Computed values

formula & space group & system & functional & remark & result & observed \\
\hline
Ba₂MnO₂SSeZn & P3m1 & (0001)-layered antiferromagnetic order & DFT-HSE06 & - & calculated E_g 1.91 eV & - \\
A15 W & - & under uniaxial strain of -1% in the [110] direction & DFT-r2SCAN & - & volume per atom 16.1 A^3/atom & unstrained W (Pm-3n): volume 16.42 Å³/atom (diffraction) \\
YbNi2Ge2 & I4/mmm & +3% uniaxial strain along [001] & DFT-r2SCAN & doubtful: two programs disagree under PBEsol & density of electronic states g(E) within roughly 0.2 eV on either side of the Fermi level 0.615 states/eV per atom; ΔE vs. the undeformed cell 4.849 meV/atom & - \\
AlMnO₈Sb₂ & Cmmm & fixed CrMnSb₂O₈ cell & DFT-r2SCAN & doubtful: the gap is so narrow that the bands may be crossed or inverted & calculated E_g 0.13 eV & - \\
K₉NTe₃ & Pm3̄m & - & DFT-r2SCAN & - & G_VRH 8.50 GPa; E_VRH 21.80 GPa; elastic stiffness constant C11 27.71 GPa; elastic stiffness constant C12 11.14 GPa; elastic stiffness constant C44 8.65 GPa & - \\
C₂₂H₁₂O₂ & P1 & - & r2SCAN+D3(BJ) & - & average electron effective mass 1.67 mₑ & - \\
Ga₃In₃PSb₅ & Pmm2 & -1.2% biaxial strain parallel to (001) & N12-SX & - & density of electronic states g(E) within roughly 0.4 eV on either side of the Fermi level 0.319 states/eV per atom & - \\
Ag₂S₄SnZn & I222 & - & PET-OMAD-S (machine-learned potential) & doubtful: it relaxed to a cell whose proportions differ from the given one's by over 8% & G_VRH 15.56 GPa; E_VRH 39.42 GPa; Poisson's ratio from the Hill-averaged bulk and shear moduli 0.267; isotropic aggregate V_P 3.083 km/s; v_t (polycrystal) 1.738 km/s; θ_D^el 207.7 K & - \\
Mg₂MoN₃ & C2/c & - & SevenNet-l3i5 (machine-learned potential) & - & softest optical mode frequency at q = 0 (negative if unstable) 93.61 cm^-1 & - \\
HgMg₃S₃Te & P3m1 & - & PET-MAD-S 1.6+D3(BJ) (machine-learned potential) & - & G_VRH 16.48 GPa; E_VRH 44.67 GPa; elastic stiffness constant C11 74.50 GPa; elastic stiffness constant C12 42.52 GPa; elastic stiffness constant C13 36.87 GPa; elastic stiffness constant C33 80.72 GPa & - \\
Hf3SnS5Se3 & P3m1 & - & r2SCAN+D3(BJ) & - & formation enthalpy -1.48 eV/atom & - \\
MoCu3 & P63/mmc & - & optB88-vdW & doubtful: it includes the strain energy of another functional's geometry & formation enthalpy 0.35 eV/atom & - \\
In₂Se₃ & R3̄m & at p = 2 GPa & WC & doubtful & density of electronic states g(E) within roughly 0.2 eV on either side of the Fermi level 0.890 states/eV per atom & - \\
Se₂Te₄V₃ & P3m1 & - & optB86b-vdW & - & total magnetic moment per atom 0.32 μB/atom & - \\
Au₆Ba₂PbTl₅ & Pm & - & DFT-HSE06 & - & calculated E_g 0.00 eV & - \\
SSe₇TiV₃ & Pm & fixed TiMo₃SSe₇ cell & HSE12s & - & total magnetic moment per atom 0.25 μB/atom & - \\
Bi₆FeO₁₂ & R3̄ & - & DFT-r2SCAN & - & formation enthalpy -1.21 eV/atom & - \\
Cs₃NaTe₄ & Immm & - & SevenNet-l3i5 (machine-learned potential) & - & formation enthalpy -0.85 eV/atom & - \\
Au₂IrMg₃ & P4/mmm & - & DFT-PBEsol & - & volume per atom 16.3 A^3/atom & - \\
Pt₆YZr & P4/mmm & - & MACE-MPA-0 (machine-learned potential) & without LO-TO splitting & highest phonon wavenumber at q = 0 (without LO–TO splitting) 205 cm^-1 & - \\
LaBiCu2O4 & P-3m1 & - & DFT-HSE06 & - & volume per atom 17.6 A^3/atom & - \\
CClN & Imm2 & - & EV93 & - & calculated E_g 5.83 eV & - \\
ClGeH₃ & Cmc2₁ & +1% biaxial strain parallel to (001) & HSE06+D3 & - & calculated min. direct gap 6.298 eV; ΔE vs. the undeformed cell -0.020 meV/atom; average in-plane stress (tensile positive) 0.118 GPa & - \\
LiSiNO & Pmmn & - & PBE0-1/3 & - & calculated min. direct gap 7.123 eV & - \\